First-principles data

At the r²SCAN+rVV10 level, wurtzite silicon carbide ((112̄0) biaxial strain, ε = -0.75%) shows a volume of 10.2 Å³/atom. Experiment gives unstrained SiC (P63mc) a volume of 10.34 Å³/atom (diffraction).
According to optB88-vdW, CsCu₄S₃ in P4/mmm has a volume of 19.1 Å³/atom.
According to r2SCAN meta-GGA, Cd3HgS2Te2 in P3m1 has a volume of 30.2 Å³/atom.
According to AM05, HgPb₃Se₂Te₂ in P3m1 has a volume of 39.6 Å³/atom.
At the PET-OMat-S (machine-learned potential) level, Al8AsN7 in F-43m shows a volume of 12.0 Å³/atom.
At the r2SCAN meta-GGA level, Na₂Se₃Zr in C2/m shows a volume of 24.0 Å³/atom. Experimentally, Na2Se3Zr (C2/m) has a volume of 23.81 Å³/atom (diffraction).
At the HSE06 hybrid DFT level, Hf2TaC2 in R-3m shows a volume of 14.1 Å³/atom.
At the r2SCAN meta-GGA level, CdSe₂Te₆Zn₇ in Pmm2 ((010) biaxial strain, ε = -0.8%) shows a volume of 27.5 Å³/atom.